ordered ZrSi$_{0.5}$Ge$_{0.5}$ (Pmn2$_{1}$, No. 31) by r²SCAN+SOC → volume per atom 18.2 Å³/atom
InN (F-43m) by AM05 → volume per atom 15.6 Å³/atom [experiment: InN (P63mc): volume = 15.39 Å³/atom (diffraction)]
Mo$_{2}$TiSi$_{3}$ (Amm2, No. 38), -1.5% strain applied along the [010] axis by PBEsol → volume per atom 13.9 Å³/atom
AuCuGa$_{2}$Te$_{2}$Se$_{2}$ (C2, No. 5) by HISS → volume per atom 25.5 Å³/atom